Simulation summary

We ran GGA-PBE on the (0001) surface of 4H-Ag (P63/mmc) (11.8 Å film) and found that its surface energy is 0.84 J/m^2. Experimentally, Ag (phase not stated) has a mean surface energy of 1.12 J/m² (at melting point).
When a sheet of graphite (C) (P63/mmc) (2 layers) is calculated with DFT-LDA (remark: doubtful: the reference from which the result counts may be unsound), the cleavage energy is 0.13 J/m^2.
When a (10-10)-oriented surface of TaN (tantalum nitride) (P6_3/mmc) (7.5-Å-thick slab) is calculated with r²SCAN+rVV10, the workfunction is 4.48 eV. Experiment gives TaN (phase not stated) a work function of 4.3 eV (film, approximate, gate metal).
When a sheet of SnO (Pmn21) (2 layers) is calculated with PBE+D3(BJ), the cleavage energy is 0.41 J/m^2.
We ran HSE06@PBE on a (10-11)-oriented surface of Li2ZrN2 (lithium zirconium nitride) (P-3m1) (5.0-Å-thick slab) and found that its calculated band gap Eg is 2.28 eV.
We ran r²SCAN on a B_N center (site 2 of 4) in Nb3V2CN4 (Amm2) (x_B = 25%) and found that its length of lattice vector a is 2.773 Å, its length of lattice vector b is 2.913 Å, its unit-cell edge length c is 26.05 Å, its mean dopant-site bond length (CN = 6) is 2.356 Å and its relative change in volume per atom is 4.244 %.
We ran GGA-PBE on BaMgMnO3 (C2) and found that its length of lattice vector a is 5.580 Å, its length of lattice vector b is 10.85 Å and its unit-cell edge length c is 3.574 Å.
We ran optB88-vdW on a B_C center in HfZr3CN3 (P3m1) (1/4 substitution) (remark: doubtful: it includes the strain energy of another functional's geometry) and found that its ΔE_sub is 1.36 eV.
When Si3C2Sn (P3m1) is calculated with SevenNet-0 (machine-learned potential), the Hill shear modulus is 32.89 GPa, the VRH Young's modulus is 85.39 GPa, the single-crystal elastic constant C11 is 94.95 GPa, the single-crystal elastic constant C12 is 38.23 GPa, the single-crystal elastic constant C13 is 53.30 GPa and the single-crystal elastic constant C33 is 200.7 GPa.
We ran r²SCAN+rVV10 on TiGe3O8 (Imm2) (remark: doubtful: it includes the strain energy of another functional's geometry) and found that its excess enthalpy over a mechanical mixture of I4/mmm TiO2 and I4/mmm GeO2 is 34.08 meV atom⁻¹.
When face-centered cubic lanthanum is calculated with PET-OMAD-S (machine-learned potential), the atomic volume is 33.8 Å3/atom. Measurements on it find a volume of 37.03 Å³/atom (diffraction).
When a (010)-oriented surface of HfNbC2 (Pmmn) (9.1-Å-thick slab) is calculated with SevenNet-l3i5 (machine-learned potential), the surface energy is 1.83 J/m^2.
We ran optB88-vdW on a (001)-oriented surface of rock-salt scandium nitride (9.0-Å-thick slab) and found that its IP is 3.85 eV.
When a Ga_Ge center (4-fold site) in CaBe2Ge2 (P4/nmm) (x_Ga = 25%) is calculated with GGA-PBEsol, the DOS within ~0.4 eV of EF is 0.168 states/eV per atom.
We ran GGA-PBEsol on a (010)-oriented surface of SnSi2Ge3 (Cm) (6.1 Å film with H-terminated surfaces) and found that its E_surf with the bulk solid and H2 molecules as reference states is 0.292 J/m^2.
We ran optB88-vdW on a (101)-oriented surface of β-BaZn2P2 (7.6-Å-thick slab) and found that its IP is 4.86 eV. Experimentally, BaZn2P2 (I4/mmm) has an ionisation energy of 4.9 eV (powder, photoelectron yield spectroscopy).
When a Ta_Nb center in Ti2NbN3 (I4/mmm) (1/5 substitution) is calculated with GGA-PBEsol, the DOS within ~0.4 eV of EF is 0.412 states/eV per atom.
When a (11-20)-oriented surface of Ga2Al2SbAs3 (R3m) (6.2-Å-thick slab) is calculated with GGA-PBE, the average nearest-neighbour interatomic distance is 2.497 Å, the slab thickness between the outermost nuclei is 4.988 Å and the closest atom–atom distance is 2.447 Å.
When a (11-20)-oriented surface of Mn2SSe (P3m1) (6.0-Å-thick slab) is calculated with GGA-PBEsol (remark: not the ground state), the surface energy is 0.46 J/m^2.
When Ag3Cu3In2 (Pmm2) is calculated with GGA-PBEsol, the density is 9.337 g/cm3.
When LiH (lithium hydride) (R-3m) (-2.4% biaxial strain in the (111) plane) is calculated with GGA-PBEsol, the length of lattice vector a is 2.747 Å and the unit-cell edge length c is 6.972 Å.
When Cu2Ag2SO (Cmm2) is calculated with BLYP, the calculated band gap Eg is 0.55 eV.
We ran GGA-PBE on the (100) surface of GaAl4P3As2 (Imm2) (5.9 Å film) and found that its IP is 5.46 eV.
When an ultrathin sheet of SnSSe (C2/m) (2 ML) is calculated with PBEsol+D3(BJ) (remark: doubtful), the harmonic mean of the directional hole effective masses is 0.423 m_e.
We ran DFT-LDA on a neutral Se vacancy in Sn2S2SeTe (P3m1) (24-atom cell) and found that its DOS within ~0.4 eV of EF is 0.319 states/eV per atom.
When GaTaO4 (gallium tantalate) (Pmc2_1) is calculated with HSE06@PBE, the calculated Eg^dir is 4.732 eV.
When a neutral O vacancy in ZrO2 (P42/nmc) (24-atom cell, Zr-rich) is calculated with PET-OMat-S (machine-learned potential), the defect formation enthalpy ΔHf is 0.76 eV.
When CSi3 (P3m1) is calculated with WC, the DOS within ~0.2 eV of EF is 0.218 states/eV per atom and the Fermi velocity averaged over the Fermi surface is 4.890 10⁵ m/s.
When galena (lead(II) sulfide) is calculated with GGA-PBE, the atomic volume is 27.1 Å3/atom. In experiments on it, the volume is 25.86 Å³/atom (120 K, diffraction).
We ran GGA-PBE on Ga2NP (R3m) and found that its formation energy from the elements is -0.18 eV per atom.
When Cd2SSe (P3m1) is calculated with GGA-PBEsol, the length of lattice vector a is 4.215 Å and the unit-cell edge length c is 6.883 Å.
When an ultrathin sheet of Hf2ZrS6 is calculated with HSE06@PBE, the electron affinity (EA) is 4.77 eV.